First-principles data

We ran HSE06 hybrid DFT on Ba2CdAsP (Ima2, orthorhombic) and found that its atomic volume is 32 A^3/atom.

We ran r2SCAN meta-GGA on PtCoNi2Ge4 (Pm, monoclinic) and found that its atomic volume is 14 A^3/atom.

We ran MACE-MPA-0 (machine-learned potential) on SnGe5 (Cmc21, orthorhombic) and found that its atomic volume is 25 A^3/atom.

When LaSeCl (Pnma, orthorhombic) is calculated with r2SCAN meta-GGA, the atomic volume is 25 A^3/atom.

We ran B1WC on Be3ZnTeS3 (R3m, rhombohedral) and found that its atomic volume is 17 A^3/atom.

We ran EAM (force field) on Zr5Ni2Pt (P-4m2, tetragonal) and found that its atomic volume is 19 A^3/atom.

When V4Co3Os (Im-3m, cubic) is calculated with MACE-MPA-0 (machine-learned potential), the atomic volume is 12 A^3/atom.

When Li12Ta3BiO16 (R3m) is calculated with r2SCAN meta-GGA, the atomic volume is 10 A^3/atom.

We ran r2SCAN meta-GGA on Cd4MgSTe4 (P1, triclinic) and found that its atomic volume is 33 A^3/atom.

When TaNi3 (R-3m, rhombohedral) is calculated with DFT (PBEsol), the atomic volume is 12 A^3/atom. In the lab, TaNi3 (Pmmn) shows a volume of 12.34 Å³/atom (diffraction).

We ran DFT (PBEsol) on SrCaO2 (I41/amd, tetragonal) and found that its atomic volume is 15 A^3/atom.

We ran HSE06 hybrid DFT on Au2CuZrTe4 (Fmm2, orthorhombic) and found that its atomic volume is 31 A^3/atom.

We ran r2SCAN meta-GGA on MoPd2 (R-3m, rhombohedral) and found that its atomic volume is 15 A^3/atom.

We ran DFT (PBEsol) on BaO6Br2 (C2/c, monoclinic) and found that its atomic volume is 18 A^3/atom. As measured, BaO6Br2 (C2/c) has a volume of 17.99 Å³/atom (diffraction).

We ran HSE06 hybrid DFT on Ca3Sn2PbHg3O6Cl6 (Cm, monoclinic) and found that its atomic volume is 21 A^3/atom.

We ran HSE06 hybrid DFT on TiPdIn (P-62m) and found that its atomic volume is 17 A^3/atom.

We ran MACE-MPA-0 (machine-learned potential) on Fe5O8 (C2/m, monoclinic) and found that its atomic volume is 11 A^3/atom.

When Sc4CBi2 (I4/mmm) is calculated with r2SCAN meta-GGA, the atomic volume is 22 A^3/atom.

We ran r2SCAN meta-GGA on Al4NP2Sb (Pmm2, orthorhombic) and found that its atomic volume is 19 A^3/atom.

We ran r2SCAN meta-GGA on Ti3MoCo2Ge3 (Amm2, orthorhombic) and found that its atomic volume is 14 A^3/atom.

We ran BEEF-vdW on ScSbSe2S (Pm, monoclinic) and found that its atomic volume is 27 A^3/atom.

When KYSiSe2S2 (P21, monoclinic) is calculated with HSE06 hybrid DFT, the atomic volume is 27 A^3/atom.

When CoRu3Cu2Al6 (I4mm, tetragonal) is calculated with PET-OMat-S (machine-learned potential), the atomic volume is 13 A^3/atom.

We ran HSE06 hybrid DFT on In3Ga2ScN6 (Pmm2, orthorhombic) and found that its atomic volume is 14 A^3/atom.